Computed values

cubic Cs$_{2}$TlMoF$_{6}$ in Fm$\bar{3}$m, cubic; PBE; mean atomic volume 21.8 Å³ per atom [experiment: volume = 20.72 Å³/atom (diffraction)]
triclinic AgTiF$_{6}$ in P$\bar{1}$, triclinic; PBE; largest atomic magnetic moment 0.55 μ_B; magnetisation μ$_{0M}$ 0.00 T; energetic preference for ferromagnetism over the lowest-lying alternative ordering -12 meV per magnetic atom
tetragonal KLaTi$_{2}$O$_{6}$ in P4/mmm, tetragonal; r2SCAN+U; crystallographic density D$_{x}$ 5.13 g/cc; energy above the convex hull of competing phases -23 meV atom⁻¹
rhombohedral TlTmTe$_{2}$ in R$\bar{3}$m, rhombohedral; PBE; crystallographic density D$_{x}$ 7.56 g/cc; energy above the convex hull of competing phases -53 meV atom⁻¹ [experiment: density = 7.58 g/cm³ (α-NaFeO2 type, X-ray density)]
cubic ZrCoNiAl in F$\bar{4}$3m, cubic; PBE; crystallographic density D$_{x}$ 6.88 g/cc; energy above the convex hull of competing phases 28 meV atom⁻¹; E$_{coh}$ per atom 5.39 eV/atom; electronic density of states at the Fermi level N(E$_{F}$) 0.70 per eV per atom
Y5Pt2In4 in Pbam; PBEsol, fully quasi-harmonic; average linear CTE at 300 K from full quasi-harmonic PBEsol calculations 12.7 ppm/K
orthorhombic Ba$_{2}$VSi$_{2}$O$_{7}$Te in Pba2, orthorhombic; r2SCAN+U; formation energy from the elements -2.83 eV/atom
hollandite-type KCr$_{4}$O$_{8}$; r2SCAN+rVV10; G 56 GPa; Young's modulus (Y) 150 GPa
GdNiAu in Imm2; PBE; magnetic moment 0.00 μB per atom
triclinic Pb$_{2}$NiO$_{4}$ in P$\bar{1}$, triclinic; r2SCAN+U; crystallographic density D$_{x}$ 8.40 g/cc; energy above the convex hull of competing phases 67 meV atom⁻¹
cubic Zn$_{4}$Fe$_{4}$N$_{7}$ in F$\bar{4}$3m, cubic; r2SCAN; magnetic moment 0.00 μB per atom
CaNi4Sn2 in I4/mcm; r2SCAN+rVV10; formation energy from the elements -0.33 eV/atom